{"formula": "tetragonal Co₇Cu", "sg": "P4/mmm", "case": "-1.5% (001) biaxial strain, out-of-plane dimension fixed", "xc": "PBE", "nearest-neighbor distance averaged over all atoms [Å]": 2.449, "minimum first-shell distance around Co [Å]": 2.444, "largest Co–ligand distance in the first coordination shell [Å]": 2.544}
{"formula": "monoclinic zinc metavanadate (ZnV₂O₆)", "sg": "C2", "case": "pressure: 15 GPa", "xc": "LDA", "computed minimum direct band gap [eV]": 2.061, "lab value": "ZnV2O6 (C2/m) at ambient pressure: smallest direct gap 2.6 eV (powder, diffuse reflectance)"}
{"formula": "tetragonal Pt₄Ru", "sg": "I4/mmm", "xc": "PBE", "atomic volume [A^3/atom]": 15.2}
{"formula": "monoclinic hafnium titanate (HfTiO₄)", "sg": "Pc", "xc": "GW (G₀W₀@PBE)", "computed minimum direct band gap [eV]": 4.683}
{"formula": "chalcopyrite copper thiogallate", "sg": "I4̄2d", "xc": "PBE", "E_f [eV/atom]": -0.59}
{"formula": "beta-lithium alanate", "xc": "PBE+D3(BJ)", "remark": "without LO-TO splitting", "ω_max(Γ) [cm^-1]": 1748, "lab value": "LiAlH4 (alpha, monoclinic, P21/c): highest zone-centre phonon 1829 cm⁻¹ (powder, 300 K, Raman spectroscopy)"}
{"formula": "tetragonal PdPtFe₂", "sg": "P4/mmm", "xc": "EAM (force field)", "stiffness matrix element C44 [GPa]": 88.92, "VRH Poisson's ratio": 0.360, "polycrystalline longitudinal sound velocity [km/s]": 4.516, "v_t (polycrystal) [km/s]": 2.110, "Θ_D (elastic) [K]": 300.3}
{"formula": "bcc elemental sodium", "xc": "PBEsol", "stiffness matrix element C44 [GPa]": 6.37, "VRH Poisson's ratio": 0.345, "lab value": "C44 4.2 GPa (cubic, single crystal, 298 K, adiabatic), Poisson's ratio 0.315"}
{"formula": "tetragonal Ni₃Pt₂Co₃", "sg": "P4̄m2", "xc": "PBEsol", "a [Å]": 3.611, "cell parameter along the c axis [Å]": 7.166, "calculated density [g cm⁻³]": 13.20, "nearest-neighbor distance averaged over all atoms [Å]": 2.539, "minimum first-shell distance around Co [Å]": 2.534, "largest Co–ligand distance in the first coordination shell [Å]": 2.554}
{"formula": "orthorhombic ZrHf₃N₂", "sg": "Amm2", "case": "[001] axis strained uniaxially by -1.2%", "xc": "PET-MAD-S 1.6 (machine-learned potential)", "strain energy [meV per atom]": 2.014, "tension-positive uniaxial stress [GPa]": -3.651}
{"formula": "orthorhombic HfNa₃F₈", "sg": "Cmcm", "xc": "SevenNet-l3i5+D3(BJ) (machine-learned potential)", "compression modulus [GPa]": 29}
{"formula": "rock salt lanthanum mononitride", "xc": "PBE", "atomic volume [A^3/atom]": 18.7, "lab value": "volume 18.62 Å³/atom (diffraction)"}
{"formula": "tetragonal Ir₂CoSi₆", "sg": "I4/mmm", "xc": "PBEsol", "D(E) averaged from about 0.2 eV below to about 0.2 eV above E_F [states/eV per atom]": 0.353}
{"formula": "trigonal Ga₃In₅Se₈", "sg": "P3m1", "xc": "r2SCAN+D3(BJ)", "a [Å]": 3.916, "cell parameter along the c axis [Å]": 33.23, "calculated density [g cm⁻³]": 5.324, "nearest-neighbor distance averaged over all atoms [Å]": 2.578, "minimum first-shell distance around Ga [Å]": 2.511, "largest Ga–ligand distance in the first coordination shell [Å]": 2.614}
{"formula": "monoclinic InBiP₂", "sg": "Cm", "xc": "PET-OMat-S (machine-learned potential)", "remark": "without LO-TO splitting", "ω_max(Γ) [cm^-1]": 288}
{"formula": "Zr2Mo2C3Si", "sg": "P63mc", "case": "-0.75% uniaxial strain along [1-100]", "xc": "PBEsol", "D(E) averaged from about 0.4 eV below to about 0.4 eV above E_F [states/eV per atom]": 0.372, "strain energy [meV per atom]": 0.741, "tension-positive uniaxial stress [GPa]": -2.440}
{"formula": "Pb2BiTaO6", "sg": "Amm2", "xc": "PBE", "orientationally averaged effective hole mass (harmonic average) [m_e]": 0.670}
{"formula": "CrB-type CaSi", "sg": "Cmcm", "case": "-2% uniaxial strain along [010]", "xc": "PBEsol", "atomic volume [A^3/atom]": 22.8, "lab value": "unstrained CaSi (Cmcm): volume 24.22 Å³/atom (diffraction)"}
{"formula": "LaOI", "sg": "P4/nmm", "xc": "PBE+D3(BJ)", "mean electronic dielectric constant ε_∞": 4.850, "isotropically averaged refractive index n(λ → ∞)": 2.202, "linear birefringence (e-ray index minus o-ray index)": -0.162}
{"formula": "monoclinic GaIn₃N₄", "sg": "Pm", "case": "[010] axis strained uniaxially by +2%", "xc": "PBEsol", "atomic volume [A^3/atom]": 14.5}
{"formula": "trigonal BiSnPdAu", "sg": "P3m1", "case": "in the unit cell of AuCuSnBi", "xc": "PBEsol", "nearest-neighbor distance averaged over all atoms [Å]": 2.700, "mean Pd-site bond distance (CN = 8) [Å]": 2.758}
{"formula": "monoclinic WHfO₄", "sg": "Pc", "case": "[001] axis strained uniaxially by +2%", "xc": "PBE", "D(E) averaged from about 0.4 eV below to about 0.4 eV above E_F [states/eV per atom]": 0.363, "strain energy [meV per atom]": 3.264, "tension-positive uniaxial stress [GPa]": 4.739}
{"formula": "SrSbP", "sg": "P4/nmm", "case": "+2.4% biaxial strain in the (001) plane, other dimensions held", "xc": "PBEsol", "remark": "doubtful: the k-mesh, or the interpolation on it, may be too coarse", "D(E) averaged from about 0.2 eV below to about 0.2 eV above E_F [states/eV per atom]": 0.113}
{"formula": "PbSn₃O₄", "case": "2D slab, uniaxial strain of -0.8% in the sheet plane, transverse to the shortest primitive vector", "xc": "PBEsol", "remark": "doubtful", "conduction band minimum below the vacuum level [eV]": 2.69}
{"formula": "Zr₃Hf₂S₁₀", "case": "2D slab, isotropic in-plane strain of -1.2%", "xc": "r2SCAN", "strain energy [meV per atom]": 3.364, "avg. in-plane σ_2D (tension > 0) [N/m]": -1.218}
{"formula": "cubic elemental bismuth (Bi)", "sg": "Fm3̄m", "xc": "PBE", "nearest-neighbor distance averaged over all atoms [Å]": 3.554, "a [Å]": 5.025, "mean Bi-site bond distance (CN = 12) [Å]": 3.554}
{"formula": "orthorhombic Ni₉Pt₂Fe", "sg": "Cmmm", "xc": "LAK", "magnetization M [μ_B/atom]": 0.95}
{"formula": "TiSSe", "case": "2D slab, in the unit cell of ZrSSe", "xc": "HSE06", "remark": "doubtful", "ionization energy [eV]": 6.06}
{"formula": "zinc-blende InSb", "sg": "F-43m", "xc": "PW91", "atomic volume [A^3/atom]": 35.9, "lab value": "volume 33.98 Å³/atom (diffraction)"}
{"formula": "rhombohedral B₂CS", "sg": "R3m", "xc": "LDA", "electron effective mass [m_e]": 0.35}
{"formula": "orthorhombic Ga₂InAs₂Sb", "sg": "Imm2", "xc": "PBEsol", "lowest zone-center optical phonon frequency (negative if imaginary) [cm^-1]": 44.26}
{"formula": "TaNO", "sg": "C2/m", "case": "-1.5% uniaxial strain along [010], other dimensions held", "xc": "PBEsol", "electron effective mass [m_e]": 0.75}